First-principles data

PBE predicts that Mg4NiCu (P6_222) has an atomic volume of 17.6 Å³ per atom. PET-OMat-S (machine-learned potential) gives Rb2MnTe2 (Ibam) (at a pressure of 2 GPa) an atomic volume of 37.0 Å³ per atom. In the lab, Rb2MnTe2 (Ibam) at ambient pressure shows a volume of 39.08 Å³/atom (diffraction). PET-OMAD-S (machine-learned potential) gives Sc7InN8 (P2/m) an atomic volume of 11.3 Å³ per atom. r2SCAN+D4 predicts that fluorite-type AuGa2 has an atomic volume of 18.7 Å³ per atom. When it is measured, the volume is 18.57 Å³/atom (diffraction). GFN1-xTB (tight binding) gives CaF2-type nickel disilicide (ε_[001] = -1%, uniaxial) an atomic volume of 15.0 Å³ per atom. In the lab, unstrained NiSi2 (Fm-3m) shows a volume of 13.17 Å³/atom (diffraction). PBEsol gives HgCdSeTe (Pmm2) an atomic volume of 31.5 Å³ per atom. r2SCAN gives beta-NiZn (Pm-3m) (-3.6% uniaxial strain along [001]) an atomic volume of 11.6 Å³ per atom. Experimentally, unstrained NiZn (Pm-3m) has a volume of 12.30 Å³/atom (diffraction). PBE predicts that In3GaTe4 (I-42m) has an atomic volume of 32.3 Å³ per atom. revPBE predicts that W2Ti2Si3Ge (Pmm2) (-1% biaxial strain in the (010) plane) has an atomic volume of 15.1 Å³ per atom. PET-MAD-S 1.6 (machine-learned potential) predicts that Hf3CN2 (P-3m1) (+0.8% biaxial strain in the (0001) plane) has an atomic volume of 12.1 Å³ per atom. GFN1-xTB (tight binding) gives SnGe (R-3m) an atomic volume of 28.6 Å³ per atom. PBEsol gives HfMo2N3 (P-3m1) an atomic volume of 10.4 Å³ per atom. PET-OMAD-S (machine-learned potential) gives SiGe2N4 (P2_1/m) (+1% isotropic strain within the (001) plane) an atomic volume of 11.9 Å³ per atom. PBEsol+D3 predicts that GaAlO3 (R-3) (-0.8% isotropic strain within the (0001) plane) has an atomic volume of 9.0 Å³ per atom. GFN1-xTB (tight binding) gives AlB3N4 (Imm2) (remark: doubtful: it relaxed to a cell whose proportions differ from the given one's by over 8%) an atomic volume of 11.6 Å³ per atom. PBE+D3(BJ) predicts that Ga2TeSe (P3m1) (P3m1 order with 0% unlike pairs) has an atomic volume of 27.1 Å³ per atom. LDA gives half-Heusler yttrium platinum bismuthide (ε_[001] = +0.8%, uniaxial) an atomic volume of 24.2 Å³ per atom. PET-OMat-S (machine-learned potential) predicts that MgZnW2O8 (P2) has an atomic volume of 11.5 Å³ per atom. PBEsol gives Ga3PAs2 (Imm2) an atomic volume of 21.8 Å³ per atom. r2SCAN predicts that GaB2N2P (P3m1) has an atomic volume of 9.8 Å³ per atom. MACE-MPA-0+D3(BJ) (machine-learned potential) gives LiZn2InSe4 (I-42m) (at a pressure of 0.5 GPa) an atomic volume of 23.8 Å³ per atom. LAK predicts that In2Ga2SeTe3 (Fmm2) (at a pressure of 4.5 GPa) has an atomic volume of 28.5 Å³ per atom. r2SCAN predicts that rock salt strontium oxide (Fm-3m) (at a pressure of 20 GPa) has an atomic volume of 14.8 Å³ per atom. As measured, SrO (Fm-3m) at ambient pressure has a volume of 17.19 Å³/atom (298 K, diffraction). PET-OMAD-S (machine-learned potential) predicts that Ga3As2Sb (I-4m2) has an atomic volume of 24.6 Å³ per atom.